Formula	Symmetry	System	Functional	Remark	Result	experimental value
lanthanum ruthenium germanide LaRuGe$_2$	R$\bar{3}$m, no. 166	at the lattice parameters of LaNiGe$_2$	DFT-LDA	-	density of states within about 0.2 eV of the Fermi level 0.578 states/eV per atom; mean Fermi velocity 4.330 10⁵ m/s	-
8H-SiC	-	-0.5% biaxial strain parallel to (0001)	HSE06+BSE	-	refractive index at 589 nm with excitons 2.719	unstrained SiC (4H, P63mc): refractive index 2.6
M-type LuTaO4	C2/c	-0.8% biaxial strain in the (001) plane	r²SCAN	-	static dielectric constant 18.6	unstrained LuTaO4 (M'-type fergusonite, P2/a, P2/c): static permittivity 16.2 (ceramic, 300 K, infrared reflectivity fit)
Zr-Rh-Ni-Cu compound ZrRhNiCu	Pmmm, no. 47	+4.5% axial strain along [001] at fixed cross-section	HSE	-	density of states within about 0.2 eV of the Fermi level 0.164 states/eV per atom; mean Fermi velocity 4.752 10⁵ m/s; energy relative to the unstrained cell 20.52 meV/atom; uniaxial stress, positive in tension 9.750 GPa	-
ilmenite-type CaSnO$_3$	-	ε_[11$\bar{2}$0] = -1%, uniaxial	MACE-MPA-0 (machine-learned potential)	without LO-TO splitting	highest zone-center phonon frequency 585 cm-1	-
MgBe2Zn2S5	R3m	-	GW (G0W0@r²SCAN)	-	computed band gap 4.26 eV	-
cesium scandium telluride CsScTe$_2$	R3m, no. 160	-	PET-OMat-S+D3(BJ) (machine-learned potential)	-	elastic constant C44 20.56 GPa; Poisson's ratio (Hill average) 0.257; longitudinal speed of sound in a polycrystal 3.297 km/s; transverse speed of sound in a polycrystal 1.886 km/s; elastic Debye temperature 191.0 K	-
LiNi2P2	I4/mmm	-	SG4	-	volume 12.6 Å³/atom	volume 13.04 Å³/atom (diffraction)
hafnium tin oxide HfSnO$_4$	Cmmm, no. 65	-	PET-MAD-S 1.6 (machine-learned potential)	without LO-TO splitting	highest zone-center phonon frequency 778 cm-1	-
SnCl2	C2/m	-	vdW-DF-cx	-	volume 27.0 Å³/atom	SnCl2 (Pnma): volume 26.49 Å³/atom (diffraction)
W$_3$MoSO$_7$	Pm, no. 6	-	r²SCAN	doubtful: it includes the strain energy of another functional's geometry	energy of mixing from W3MoS8 and W3MoO8 in the Pmm2 structure 31.82 meV/atom	-
wolframite-type ScTaO$_4$	-	-	r²SCAN+D3(BJ)	-	lowest optical phonon at the zone centre (negative if imaginary) 116.9 cm⁻¹; mean electronic relative permittivity 4.664; long-wavelength refractive index (mean over directions) 2.160	-
Ta-Fe-Rh compound TaFe$_2$Rh	I4/mmm, no. 139	-	HSEsol	doubtful: it relaxed to a cell whose proportions differ from the given one's by over 8%	density of states within about 0.2 eV of the Fermi level 0.351 states/eV per atom; spin polarisation near the Fermi level -45.60 %; largest spin moment on one atom 3.031 μB	-
scheelite-type ScVO$_4$	-	+0.75% biaxial strain parallel to (001)	GGA-PBEsol	-	static dielectric constant 24.2	-
BaGeAs2O8	C2/m	-1% biaxial strain in the (001) plane	evGW@r²SCAN	-	computed band gap 6.96 eV	-
SrH2PbO2Cl2	Cm	-	HSE	-	density 4.541 g/cm³; mean distance to the nearest neighbour 1.766 Å; lattice constant a 11.03 Å; lattice constant b 3.992 Å; lattice constant c 7.369 Å; β of the conventional cell 115.7 °	-
α-MgH$_2$	P4$_2$/mnm, no. 136	at a pressure of 3 GPa	r²SCAN	doubtful	thermal expansion coefficient across the c axis at 300 K 2.135 10⁻⁶/K; mean Grüneisen parameter at 300 K 0.332	-
Rh2CdHg3	Cmmm	-1.5% uniaxial strain along [010]	r²SCAN	without LO-TO splitting	highest zone-center phonon frequency 160 cm-1	-
Ti-Mo-Ni-Zn compound TiMoNi$_2$Zn$_2$	P$\bar{3}$m1, no. 164	-	SevenNet-0 (machine-learned potential)	-	volume 13.4 Å³/atom	-
yttrium oxide YO$_2$	C2/m, no. 12	at the lattice parameters of LuO$_2$	optB86b-vdW	-	computed smallest direct gap 3.986 eV	-
Li2ZnSnTe4	I-42m	-	r²SCAN	doubtful	mean electron effective mass 0.24 m_e	-
niobium indium carbide Nb$_2$InC	R3m, no. 160	-	r²SCAN	without LO-TO splitting	highest zone-center phonon frequency 620 cm-1	-
hafnium rhodium silicide HfRhSi$_2$	Pmn2$_1$, no. 31	-	GGA-PBEsol	-	phonon-limited resistivity at 300 K 68.4 μΩ cm	-
Mo-Pt-Rh compound Mo$_2$PtRh	P4/mmm, no. 123	-	DFT-LDA	-	volume 14.4 Å³/atom	-